DFT-LDA predicts that a sheet of WNbTe4 (+2% biaxial strain in its plane) has an electronic DOS in a window of about ±0.2 eV centered on the Fermi energy of 0.534 states/eV per atom.
HSE06@PBE predicts that SiGe in Cm, #8 has a calculated direct band gap of 1.285 eV.
DFT (PBEsol) predicts that HfTiO4 (hafnium titanate) in P21212, #18 (remark: without LO-TO splitting) has a highest optical phonon frequency at Γ of 792 cm^-1.
DFT (PBE) gives a 2D slab of GeBiSbTe4 (remark: doubtful) a conduction band minimum below the vacuum level of 4.90 eV.
LAK predicts that Li2VSe2 in P-4m2, #115 (NSP calculation) has an electronic DOS in a window of about ±0.4 eV centered on the Fermi energy of 0.969 states/eV per atom.
DFT (PBE) gives ScPb2SbS6 in Fm-3m, #225 an electronic DOS in a window of about ±0.2 eV centered on the Fermi energy of 0.324 states/eV per atom.
DFT (PBE) predicts that a 2D slab of PbSeO3 (lead selenite) has a calculated direct band gap of 3.845 eV.
DFT (PBEsol) gives TaNb3C2N2 in I4/mmm, #139 ((001)-plane biaxial strain: -1.5%) a cell volume per atom of 10.5 Å³/atom.
DFT (PBEsol) predicts that TaReSi in Ima2, #46 (+1.5% biaxial strain in (100), no Poisson relaxation) has an electronic DOS in a window of about ±0.4 eV centered on the Fermi energy of 0.495 states/eV per atom, an E(ε) − E(0) of 12.07 meV per atom and a mean biaxial stress (tension positive) of 8.681 GPa.
PET-MAD-S 1.6 (machine-learned potential) predicts that PtPdS4 in P21/c, #14 (remark: doubtful: it includes the strain energy of another functional's geometry) has a heat of formation of -0.38 eV per atom.
DFT (PBEsol) predicts that a 2D slab of WTe2 (tungsten ditelluride) (biaxial strain ε∥ = -0.75%) has an electronic DOS in a window of about ±0.2 eV centered on the Fermi energy of 0.177 states/eV per atom, an E(ε) − E(0) of 2.002 meV per atom and an average in-plane stress (tensile positive) of -1.090 N/m.
PET-MAD-S 1.6 (machine-learned potential) predicts that NiAl (nickel monoaluminide) in Pnma, #62 has a cell volume per atom of 11.9 Å³/atom. Measurements on NiAl (Pm-3m) find a volume of 11.96 Å³/atom (diffraction).
rSCAN gives a 2D slab of Bi3Se4 (remark: doubtful: it includes the strain energy of another functional's geometry) a heat of formation of -0.31 eV per atom.
rigid-ion Morse (force field) predicts that GeSiO4 in P-421m, #113 ((001)-plane biaxial strain: +1%) has a cell volume per atom of 9.0 Å³/atom.
DFT-LDA gives w-boron nitride in P63mc, #186 (+2% strain along [1-100], no Poisson relaxation) a mean NN distance of 1.559 Å, a shortest N–neighbor distance in the first coordination shell of 1.559 Å and a distance from nitrogen to the furthest atom in its first coordination sphere of 1.575 Å.
DFT-LDA gives SbB7N8 in P-6m2 an electronic DOS in a window of about ±0.4 eV centered on the Fermi energy of 0.110 states/eV per atom.
EAM (force field) gives Ti2CoCu in P4/mmm, #123 a lowest optical-branch frequency at the BZ center (negative for an imaginary mode) of 38.46 cm^-1.
PET-MAD-S 1.6 (machine-learned potential) gives Ga2AlAs2Sb in Imm2, #44 (uniaxial [100] strain of +0.75%) a cell volume per atom of 25.0 Å³/atom.
DFT-LDA predicts that WMoS4 in P-6m2, #187 ((0001)-plane biaxial strain: -1.5%) has a cell volume per atom of 16.6 Å³/atom.
AM05 predicts that MgTa11Si8 in P4/m, #83 (remark: doubtful: it includes the strain energy of another functional's geometry) has a heat of formation of -0.60 eV per atom.
SevenNet-0 (machine-learned potential) predicts that PbCaSn2O6 in P4/mmm, #123 has a cell volume per atom of 13.7 Å³/atom.
HSE06@PBE gives HLuO2 in Pmn21, #31 a calculated energy gap of 6.50 eV.
DFT-LDA gives Ni4GeSi3 in Pm, #6 an electronic DOS in a window of about ±0.2 eV centered on the Fermi energy of 0.275 states/eV per atom.
HSE06@PBE predicts that MgZnS2 in Cm, #8 ((001)-plane biaxial strain: -1.2%) has a calculated direct band gap of 3.973 eV.